{"formula": "trigonal Pb3BrI5", "sg": "P3m1", "xc": "HSE03", "calculated widest gap near the Fermi level [eV]": 2.652, "calculated gap between filled and empty levels [eV]": 2.652}
{"formula": "scheelite HfGeO4", "case": "neutral vacancy on the oxygen sublattice, 24-atom host supercell", "xc": "HSE06@PBE", "calculated widest gap near the Fermi level [eV]": 4.216, "calculated gap between filled and empty levels [eV]": 4.216}
{"formula": "wurtzite AlP", "sg": "P63mc", "case": "Te substituting for P, 6.25% Te", "xc": "r2SCAN", "calculated widest gap near the Fermi level [eV]": 2.187, "calculated gap between filled and empty levels [eV]": 0.000, "experiment": "undoped AlP (F-43m): band gap = 2.45 eV (300 K, indirect absorption edge)"}
{"formula": "orthorhombic Ca2In2O5", "sg": "Ima2", "xc": "r2SCAN", "calculated widest gap near the Fermi level [eV]": 1.521, "calculated gap between filled and empty levels [eV]": 1.521}
{"formula": "trigonal GaAl5As6", "sg": "P3m1", "case": "neutral antisite gallium on the arsenic sublattice (site 1 of 6), 48-atom host supercell", "xc": "SCAN", "calculated widest gap near the Fermi level [eV]": 0.417, "calculated gap between filled and empty levels [eV]": 0.000}
{"formula": "Mg4CdCuO6", "sg": "P2/m", "xc": "PBEsol0", "remark": "doubtful", "calculated widest gap near the Fermi level [eV]": 3.617}
{"formula": "tetragonal Hf2ZrTiO8", "sg": "I-4", "xc": "HSE06", "calculated widest gap near the Fermi level [eV]": 5.105, "calculated gap between filled and empty levels [eV]": 5.105}
{"formula": "3C-GeC", "case": "neutral vacancy on the carbon sublattice, 32-atom host supercell", "xc": "HSE06", "calculated widest gap near the Fermi level [eV]": 1.249, "calculated gap between filled and empty levels [eV]": 0.000, "largest spin moment on one atom [μB]": 0.196}
{"formula": "monoclinic Mo4S4SeTe3", "sg": "Pm", "xc": "PBE0", "calculated widest gap near the Fermi level [eV]": 1.963, "calculated gap between filled and empty levels [eV]": 1.963}
{"formula": "rhombohedral CdSnO3", "sg": "R32", "case": "indium-on-tin substitution, 1 out of 6", "xc": "B3LYP", "calculated widest gap near the Fermi level [eV]": 1.288, "calculated gap between filled and empty levels [eV]": 0.000, "experiment": "undoped CdSnO3 (perovskite): band gap = 3.0 eV"}
{"formula": "rhombohedral Ca2SiCO6", "sg": "R32", "case": "lutetium-on-calcium substitution, 1 out of 8", "xc": "r2SCAN", "calculated widest gap near the Fermi level [eV]": 4.325, "calculated gap between filled and empty levels [eV]": 0.000}
{"formula": "hexagonal ZnS", "xc": "PBEsol", "calculated widest gap near the Fermi level [eV]": 2.224, "calculated gap between filled and empty levels [eV]": 2.224, "experiment": "band gap = 3.91 eV (2H, 2 K, gap at Gamma)"}
{"formula": "triclinic Ca2Be4As3P", "sg": "P1", "case": "neutral antisite phosphorus on the arsenic sublattice (site 3 of 3), 50-atom host supercell", "xc": "HSE06@PBE", "calculated widest gap near the Fermi level [eV]": 1.452, "calculated gap between filled and empty levels [eV]": 1.452}
{"formula": "MgTa2O6", "sg": "Pmn21", "xc": "HSEsol", "calculated widest gap near the Fermi level [eV]": 4.603, "calculated gap between filled and empty levels [eV]": 4.603, "experiment": "MgTa2O6 (P42/mnm): band gap = 4.28 eV (absorption edge in optical transmission)"}
{"formula": "trigonal CuI", "sg": "P3m1", "xc": "HSE06", "calculated widest gap near the Fermi level [eV]": 2.877, "calculated gap between filled and empty levels [eV]": 2.877, "experiment": "CuI (γ, F-43m): band gap = 3.1 eV (direct)"}
{"formula": "monoclinic Cd3SSe2", "sg": "Cm", "xc": "HSE06", "calculated widest gap near the Fermi level [eV]": 1.772, "calculated gap between filled and empty levels [eV]": 1.772}
{"formula": "rhombohedral Cd2SSe", "sg": "R3m", "case": "neutral antisite sulfur on the selenium sublattice, 28-atom host supercell", "xc": "PBEsol", "calculated widest gap near the Fermi level [eV]": 0.616, "calculated gap between filled and empty levels [eV]": 0.616}
{"formula": "ZnTe", "sg": "F-43m", "case": "neutral Zn vacancy, 32-atom cell", "xc": "PBEsol", "calculated widest gap near the Fermi level [eV]": 1.303, "calculated gap between filled and empty levels [eV]": 0.000, "experiment": "undoped ZnTe (sphalerite, F-43m): band gap = 2.25 eV (at Γ)"}
{"formula": "β-PbO", "xc": "rVV10", "calculated widest gap near the Fermi level [eV]": 1.845, "calculated gap between filled and empty levels [eV]": 1.845, "experiment": "band gap = 2.8 eV (massicot (β), approximate value)"}
{"formula": "trigonal In4GaSc3N8", "sg": "P3m1", "case": "neutral antisite indium on the scandium sublattice (site 2 of 3), 48-atom host supercell", "xc": "HSEsol", "calculated widest gap near the Fermi level [eV]": 1.749, "calculated gap between filled and empty levels [eV]": 1.749}
{"formula": "orthorhombic TlCl", "sg": "Cmcm", "case": "bromine-on-chlorine substitution, 1 out of 12", "xc": "r2SCAN", "calculated widest gap near the Fermi level [eV]": 2.780, "calculated gap between filled and empty levels [eV]": 2.780, "experiment": "undoped TlCl (Pm-3m): band gap = 3.2 eV (single crystal, luminescence excitation spectra)"}
{"formula": "TiO2-II", "sg": "Pbcn", "xc": "HSE06", "calculated widest gap near the Fermi level [eV]": 4.217, "calculated gap between filled and empty levels [eV]": 4.217, "experiment": "TiO2 (Pbcn): band gap = 3.18 eV (powder, nanostructure, valence-loss EELS and UV-VIS diffuse reflectance)"}
{"formula": "triclinic MnAlO3", "sg": "P-1", "case": "tin-on-manganese substitution, 1 out of 6", "xc": "HSE06", "remark": "doubtful", "calculated widest gap near the Fermi level [eV]": 1.861}
{"formula": "beta-ZnP2", "sg": "P21/c", "xc": "PBE", "calculated widest gap near the Fermi level [eV]": 0.746, "calculated gap between filled and empty levels [eV]": 0.746, "experiment": "band gap = 1.6 eV (beta, monoclinic, exciton optical spectroscopy)"}